First-principles data

Cu₄MgSn (F4̄3m), ε_biax = +2% in the (001) plane; r2SCAN (remark: without LO-TO splitting); highest phonon wavenumber at q = 0 (without LO–TO splitting): 296 cm-1
AsMgO₃ (R3̄); SevenNet-0 (machine-learned potential) (remark: without LO-TO splitting); highest phonon wavenumber at q = 0 (without LO–TO splitting): 556 cm-1
Br₃Zn (C2), at the lattice parameters of CdBr₃; PBEsol (remark: without LO-TO splitting); highest phonon wavenumber at q = 0 (without LO–TO splitting): 219 cm-1
Ag2CoSn (P63/mmc), on the lattice of Mg2CoSn; PBEsol (remark: without LO-TO splitting); highest phonon wavenumber at q = 0 (without LO–TO splitting): 220 cm-1
Cu2ZnGeTe4 (I-42m), +1.5% uniaxial strain along [100], other dimensions held; PBEsol (remark: without LO-TO splitting); highest phonon wavenumber at q = 0 (without LO–TO splitting): 216 cm-1
Mg2AuAg (I-4m2); PBEsol (remark: without LO-TO splitting); highest phonon wavenumber at q = 0 (without LO–TO splitting): 296 cm-1
Ge₄Si₃Zr (R3m); PBEsol (remark: without LO-TO splitting); highest phonon wavenumber at q = 0 (without LO–TO splitting): 383 cm-1
chalcopyrite-ordered AsGa₂Sb; SevenNet-l3i5 (machine-learned potential) (remark: without LO-TO splitting); highest phonon wavenumber at q = 0 (without LO–TO splitting): 207 cm-1
CaS₄Sr₃ (P4/mmm), +3% biaxial strain parallel to (100), zero out-of-plane strain; r2SCAN (remark: without LO-TO splitting); highest phonon wavenumber at q = 0 (without LO–TO splitting): 261 cm-1
MnPbY (P6₃/mmc), at the lattice parameters of ScMnPb; r2SCAN (remark: without LO-TO splitting); highest phonon wavenumber at q = 0 (without LO–TO splitting): 210 cm-1
Ag₂CaGeS₄ (I222); r²SCAN+D3(BJ) (remark: without LO-TO splitting); highest phonon wavenumber at q = 0 (without LO–TO splitting): 395 cm-1
Ag₃SSe₃V (R3m); r2SCAN (remark: without LO-TO splitting); highest phonon wavenumber at q = 0 (without LO–TO splitting): 397 cm-1
BCRhY (P4/nmm); PET-OMat-S (machine-learned potential) (remark: without LO-TO splitting); highest phonon wavenumber at q = 0 (without LO–TO splitting): 1082 cm-1
c-hafnium(IV) nitride, -3% axial strain in the [110] direction; r2SCAN (remark: without LO-TO splitting); highest phonon wavenumber at q = 0 (without LO–TO splitting): 713 cm-1
MgNZr₃ (Pmmm), ε_biax = -2.4% in the (100) plane; r2SCAN (remark: without LO-TO splitting); highest phonon wavenumber at q = 0 (without LO–TO splitting): 625 cm-1
AlB2-type hafnium diboride, ε_biax = +2.25% in the (101̄0) plane; PET-MAD-S 1.6 (machine-learned potential) (remark: without LO-TO splitting); highest phonon wavenumber at q = 0 (without LO–TO splitting): 762 cm-1
GdOSn (P4/nmm); r2SCAN (remark: without LO-TO splitting); highest phonon wavenumber at q = 0 (without LO–TO splitting): 490 cm-1
AlBeInSe₃Te (P1), external pressure of 6 GPa; PBEsol (remark: without LO-TO splitting); highest phonon wavenumber at q = 0 (without LO–TO splitting): 526 cm-1
Pd₃Zn (I4/mmm); HSE06 (remark: without LO-TO splitting); highest phonon wavenumber at q = 0 (without LO–TO splitting): 214 cm-1
Sr4SnP (P4/mmm); PET-MAD-S 1.6 (machine-learned potential) (remark: without LO-TO splitting); highest phonon wavenumber at q = 0 (without LO–TO splitting): 166 cm-1
GeSi (Amm2), +4.5% shear, axes [100] and [001]; Tersoff (force field) (remark: without LO-TO splitting); highest phonon wavenumber at q = 0 (without LO–TO splitting): 505 cm-1; vs measured: Si0.5Ge0.5 (diamond-type random alloy, Fd-3m): highest zone-centre phonon 490 cm⁻¹ (film, 300 K, Raman scattering)
CaF₆W (Fm3̄m); PBEsol (remark: without LO-TO splitting); highest phonon wavenumber at q = 0 (without LO–TO splitting): 652 cm-1
AuNaORb₂ (P4/mmm); vdW-DF3-opt2 (remark: doubtful; without LO-TO splitting); highest phonon wavenumber at q = 0 (without LO–TO splitting): 411 cm-1
aluminum tetraoxycarbide (Cmc2₁), +1.5% axial strain in the [001] direction; CHGNet 0.3.0 (machine-learned potential) (remark: without LO-TO splitting); highest phonon wavenumber at q = 0 (without LO–TO splitting): 793 cm-1
Co2Ga2Ge (P-3m1); HSE06 (remark: without LO-TO splitting); highest phonon wavenumber at q = 0 (without LO–TO splitting): 280 cm-1
corundum V2O3 (R-3c), -2% biaxial strain in the (10-10) plane; PBEsol (remark: without LO-TO splitting); highest phonon wavenumber at q = 0 (without LO–TO splitting): 658 cm-1
InSrZn₂ (F4̄3m); PET-OMAD-S (machine-learned potential) (remark: without LO-TO splitting); highest phonon wavenumber at q = 0 (without LO–TO splitting): 169 cm-1
PdSb₃Zr₂ (P4̄m2), ε_biax = +3% in the (001) plane; r2SCAN (remark: without LO-TO splitting); highest phonon wavenumber at q = 0 (without LO–TO splitting): 179 cm-1
Hf₂N₂Te (P6₃/mmc); PBEsol (remark: without LO-TO splitting); highest phonon wavenumber at q = 0 (without LO–TO splitting): 582 cm-1
Br₆RhSc (C2); r²SCAN+D3(BJ) (remark: without LO-TO splitting); highest phonon wavenumber at q = 0 (without LO–TO splitting): 273 cm-1
HfPtS₆Zr (P3m1); r²SCAN+rVV10 (remark: without LO-TO splitting); highest phonon wavenumber at q = 0 (without LO–TO splitting): 359 cm-1
B₄Ga₃P₇ (I4̄m2), -3% biaxial strain parallel to (100), zero out-of-plane strain; r2SCAN (remark: without LO-TO splitting); highest phonon wavenumber at q = 0 (without LO–TO splitting): 759 cm-1